We ran PBEsol+SOC on a film with its surfaces parallel to the (010) planes of NiCu2 (about 7 Å thick) (remark: doubtful) and found that its DOS within ~0.2 eV of EF is 0.778 states/eV per atom.
We ran GGA-PBE on a (101) slab of collapsed tetragonal CaFe2As2 (I4/mmm) (11.0 Å film) (remark: doubtful) and found that its electron work function is 4.55 eV. In the lab, CaFe2As2 (122-type iron arsenide, I4/mmm) shows a work function of 2.7 eV ((001) face, photoemission spectroscopy).
We ran vdW-DF2 on a (001) slab of clinopyroxene MgGeO3 (7.6 Å film) and found that its computed electronic band gap is 1.63 eV. Measurements on bulk MgGeO3 (Pbca) find an optical gap of 5.68 eV (polycrystal, 295 K, diffuse reflectance).
We ran PET-OMAD-S (machine-learned potential) on La3Sc (Imm2) and found that its formation enthalpy is -0.01 eV/atom.